Computed values

CsRb2Ag3BiSb (space group R3m) by SCAN+rVV10 → energy of formation -0.4 eV/atom
BaSr<sub>5</sub>N<sub>3</sub>H<sub>3</sub> (space group P31m, no. 157) by PBEsol → energy of formation -0.7 eV/atom
Ti<sub>2</sub>GaC MAX phase (space group P6<sub>3</sub>/mmc, no. 194) by r2SCAN → energy of formation -0.9 eV/atom
SrZrO<sub>3</sub> (space group Imma, no. 74) by r2SCAN+rVV10 (remark: doubtful: it includes the strain energy of another functional's geometry) → energy of formation -3.7 eV/atom; vs observed: SrZrO3 (Pnma): formation enthalpy -1767.3 kJ/mol (298 K)
Hf<sub>5</sub>S<sub>8</sub>Se<sub>2</sub> (space group C2/m, no. 12), 2D sheet, 1-layer by PET-MAD-S 1.6+D3(BJ) (machine-learned potential) → energy of formation -1.7 eV/atom
NbNi<sub>3</sub> (space group P6<sub>3</sub>/mmc, no. 194) by HSE06 (remark: doubtful: it includes the strain energy of another functional's geometry) → energy of formation -0.2 eV/atom; vs observed: NbNi3 (Pmmn): formation enthalpy -130 kJ/mol (give or take 0.049, by calorimetry)
Ba<sub>3</sub>Zn<sub>2</sub>Sn<sub>2</sub>Pb<sub>2</sub> (space group Cm, no. 8) by PBEsol → energy of formation -0.5 eV/atom
MgBiO<sub>3</sub> (space group R-3, no. 148) by r2SCAN → energy of formation -1.8 eV/atom
ZrMn<sub>6</sub>AlSn<sub>5</sub> (space group P-6m2, no. 187) by PBEsol → energy of formation -0.2 eV/atom
La<sub>3</sub>Al<sub>3</sub>TlSn<sub>2</sub> (space group Cm, no. 8) by SevenNet-0 (machine-learned potential) → energy of formation -0.5 eV/atom
Zr<sub>2</sub>TaTiO<sub>8</sub> (space group C222, no. 21) by HSE06 → energy of formation -3.4 eV/atom
ScZrS<sub>3</sub> (space group P-6c2, no. 188) by SCAN (remark: doubtful: it includes the strain energy of another functional's geometry) → energy of formation -2.0 eV/atom
W<sub>2</sub>Ru<sub>4</sub>IrPt (space group Amm2, no. 38) by LDA → energy of formation -0.3 eV/atom
Hf<sub>4</sub>NiPd<sub>7</sub>Sn<sub>4</sub> (space group P-43m, no. 215) by HSE06 → energy of formation -0.8 eV/atom
UPO<sub>4</sub>Cl (space group Cmcm, no. 63) by SevenNet-l3i5 (machine-learned potential) → energy of formation -2.5 eV/atom
Hg<sub>8</sub>Se<sub>3</sub>STe<sub>4</sub> (space group C2, no. 5) by LDA → energy of formation -0.2 eV/atom
LaY<sub>3</sub>Zr<sub>4</sub>O<sub>14</sub> (space group R-3m, no. 166) by LAK (remark: doubtful: it includes the strain energy of another functional's geometry) → energy of formation -3.9 eV/atom
SrCaNb<sub>2</sub>O<sub>6</sub> (space group I-42m, no. 121) by PBEsol → energy of formation -2.9 eV/atom
LiSrBO<sub>3</sub> (space group P2<sub>1</sub>/c, no. 14) by PBEsol → energy of formation -2.7 eV/atom
Ga<sub>3</sub>Al<sub>2</sub>N<sub>3</sub>SbAs (space group Cm, no. 8) by PBEsol → energy of formation -0.3 eV/atom
Sc4Si3Ge (space group Cm) by r2SCAN → energy of formation -0.9 eV/atom
Ba<sub>4</sub>SrAu<sub>5</sub> (space group P4/mmm, no. 123) by vdW-DF3-opt2 (remark: doubtful: it includes the strain energy of another functional's geometry) → energy of formation -0.8 eV/atom
Nb<sub>2</sub>CSi (space group P6<sub>3</sub>/mmc, no. 194) by r2SCAN+D3(BJ)+SOC (remark: doubtful: it includes the strain energy of another functional's geometry) → energy of formation -0.7 eV/atom
Zr2Sn3S3Se7 (space group Cm), sheet, 1 layer by r2SCAN (remark: doubtful: it includes the strain energy of another functional's geometry) → energy of formation -0.9 eV/atom